DFT results

We ran r2SCAN+rVV10 on RuTh₅Sb₃(21-30) (space group P6₃/mcm) and found that its surface formation energy is 1.18 J m⁻².
We ran DFT-r2SCAN on Y₂SiTe(10-14) (space group R-3m) and found that its surface formation energy is 0.68 J m⁻².
We ran DFT-r2SCAN on the (010) surface of Zr3NiO (space group Cmcm) and found that its ΔE_ads of undissociated H₂ at the r²SCAN level is -0.26 eV.
When BaBiO3 (space group Pm-3m) is calculated with r2SCAN+rVV10, the V/N is 16.5 Å³ per atom. Experimentally, BaBiO3 (C2/m) has a volume of 16.35 Å³/atom (diffraction).
When Ti₄SiBi₂ (space group I4/mcm) is calculated with DFT-r2SCAN (remark: the magnetic order is undecided), the magnetization M is 0.00 μB/atom.
We ran DFT-r2SCAN on PtLa₃Ge₃(001) (space group Imm2) (remark: on the first side of (001), C next to La, H to Ge and La) and found that its activation barrier Ea for dissociative adsorption of CH₄(g) calculated with the r2SCAN functional is 1.014 eV, its CH₄ dissociation barrier relative to the adsorbed molecule at the r2SCAN level is 1.15 eV, its r2SCAN transition-state energy for CH₄ dissociation is 1.01 eV and its final-state energy for CH₄ dissociation onto adjacent sites (r2SCAN) is 0.49 eV.
When the (113) surface of BaMg6Si2 (space group P4/mmm) is calculated with DFT-r2SCAN, the vacuum work function is 3.37 eV.
We ran DFT-r2SCAN on α-tantalum hemicarbide (space group P-3m1) and found that its density is 15.01 g/cc, its cohesive energy (E_coh) is 8.49 eV atom⁻¹ and its electronic DOS g(EF) is 0.21 per eV per atom. In experiments on Ta2C (P-3m1), the density is 15.1 g/cm³ (298 K). In experiments on Ta2C (hexagonal), the cohesive energy is 8.58 eV per atom (atomization energy from thermochemical data at 298 K).